Calculated properties

Pt5Zn2Si (Pbam) / r2SCAN meta-GGA / elastic constant (C11) 284 GPa / elastic constant (C12) 151 GPa / elastic constant (C13) 188 GPa / elastic constant (C22) 331 GPa / elastic constant (C23) 181 GPa / elastic constant (C33) 313 GPa
Y-Zn-Ga compound YZnGa5 (P4/mmm) / r2SCAN meta-GGA / absorption of a small sphere in water (400 to 700 nm) 11 μm²/μm³ / absorption of a small sphere in water (700 to 1350 nm) 2.2 μm²/μm³
magnesium scandium indium telluride MgScInTe3 (Cmcm) / HSE06 hybrid DFT / calculated band gap 1.3 eV
cesium europium magnesium telluride CsEuMgTe3 (Cmcm) / r2SCAN+rVV10 / band centre from the Fermi level (filled shells, Te 5s) -9.96 eV / electrons per atom (filled shells, Te 5p) 4.8 / band centre from the Fermi level (filled shells, Te 5p) -1.38 eV
Ba-Y-In compound BaY4In5 (P4/mmm) / r2SCAN meta-GGA / volume 29 Å³ per atom
calcium bismuth plutonium oxide CaBiPuO6 (P-31c) / r2SCAN meta-GGA / net moment 0.1 μB per atom
HgCrPoO6 (C2/c) / r2SCAN meta-GGA / electrons per atom (filled shells, O 2p) 4.8 / band centre from the valence band top (filled shells, O 2p) -3.18 eV
Ba2AlSbO6 (Fm-3m) / r2SCAN meta-GGA / volume 13 Å³ per atom
silver magnesium fluoride Ag3Mg2F7 (I4/mmm) / r2SCAN meta-GGA / mean electron mass 0.50 electron masses
Ti-Ni-Sn compound TiNi15Sn4 (P4/mmm) / r2SCAN meta-GGA / mean Bader charge (Ti) 1.46 e / mean Bader charge (Ni) -0.25 e / mean Bader charge (Sn) 0.57 e
rubidium tantalum sulfide Rb6Ta4S25 (C2/c) / HSE06 hybrid DFT / calculated band gap 2.4 eV [measured: band gap = 2.35 eV (powder, diffuse reflectance)]
PdBr2 (C2/c) / r2SCAN+rVV10 / mean Bader charge (Pd) 0.47 e / mean Bader charge (Br) -0.24 e
Cs2RbSrF5 (Immm) / r2SCAN meta-GGA / electron mass (along b) 0.49 m_e / electron mass (along a) 0.50 m_e / electron mass (along c) 0.60 m_e
Y-Zr compound YZr3 (Cmcm) / r2SCAN meta-GGA / mean Bader charge (Y) 1.01 e / mean Bader charge (Zr) -0.34 e
Ca-Ni-Ir compound Ca2NiIr2 (Immm) / r2SCAN meta-GGA / mean Bader charge (Ca) 1.36 e / mean Bader charge (Ni) -0.31 e / mean Bader charge (Ir) -1.21 e
C8HKN4O2 (P21/c) / r2SCAN+rVV10 / field gradient Vzz (K) 0.33 ×10²¹ V/m² / field gradient's asymmetry (K) 0.82 / quadrupole coupling size (K) 0.475 MHz / highest NQR line (K) 0.263 MHz / field gradient Vzz (H) 3.29 ×10²¹ V/m² / field gradient's asymmetry (H) 0.13
lithium tin oxide Li8SnO6 (R-3) / r2SCAN meta-GGA / gap slope with pressure 71.4 meV/GPa / calculated gap slope with log volume -7.36 eV / calculated least direct gap slope with log volume -7.19 eV / hydrostatic bulk modulus 103 GPa
yttrium zirconium nitride YZr3N4 (Pm-3m) / r2SCAN meta-GGA / absorption of a small sphere in water (400 to 700 nm) 55 μm²/μm³ / absorption of a small sphere in water (700 to 1350 nm) 1.1 μm²/μm³
LaY3Al4 (P4/mmm) / r2SCAN meta-GGA / mean Bader basin volume (La) 24.7 Å³ / mean Bader basin volume (Y) 17.9 Å³ / mean Bader basin volume (Al) 29.3 Å³
Ca-Rh-Zn-Ga compound CaRh3ZnGa (P-6m2) / r2SCAN meta-GGA / electrons per atom (filled shells, Ga 4p) 2.3 / band centre from the Fermi level (filled shells, Ga 4p) -3.26 eV
BaMgZn2In2 (P-3m1) / r2SCAN meta-GGA / interband ε2 (0.5 eV) 42 / interband ε2 (0.75 eV) 25 / interband ε2 (1 eV) 19 / interband ε2 (1.25 eV) 22 / interband ε2 (1.5 eV) 32 / interband ε2 (2 eV) 29
potassium sodium tin arsenide K2NaSnAs2 (Ibam) / r2SCAN+rVV10 / energy of formation -0.5 eV per atom
titanium aluminum carbide Ti2AlC (R-3m) / r2SCAN meta-GGA (remark: metallic, and in good metals electrons carry most of the heat) / electronic thermal conductivity by Wiedemann Franz at 300 K 51 W/(m K) / bulk over shear modulus 1.36 / longitudinal sound speed 8.38 km/s / transverse sound speed 5.11 km/s / mean sound speed 5.64 km/s / Debye temperature 699 K / minimum lattice thermal conductivity 1.8 W/(m K) [measured: Ti2AlC (211 MAX phase, P63/mmc): longitudinal speed of sound = 8500 m/s, transverse speed of sound = 5400 m/s; Ti2AlC (P63/mmc): Debye temperature = 732 K (polycrystal, from elastic constants, ultrasonic speeds of sound)]
Sc-Zr-Zn compound Sc5ZrZn6 (Cmmm) / r2SCAN meta-GGA / magnetisation 0.072 T / spin polarisation at Fermi level -5 %